DFT results

| Compound | Space group | Theory | Cell volume per atom [Å3/atom] | measured |
|---|---|---|---|---|
| beta-MoB | Cmcm | PBEsol | 10 | MoB (I41/amd): volume = 10.23 Å³/atom (diffraction) |
| ordered Ba0.5Sr0.5O | No. 123 | PBE | 20 | - |
| tin antimonide | No. 123 | PBE | 30 | SnSb (Fm-3m): volume = 28.79 Å³/atom (diffraction) |
| ordered Ga0.75Al0.25P0.5As0.5 | No. 8 | PBE | 22 | - |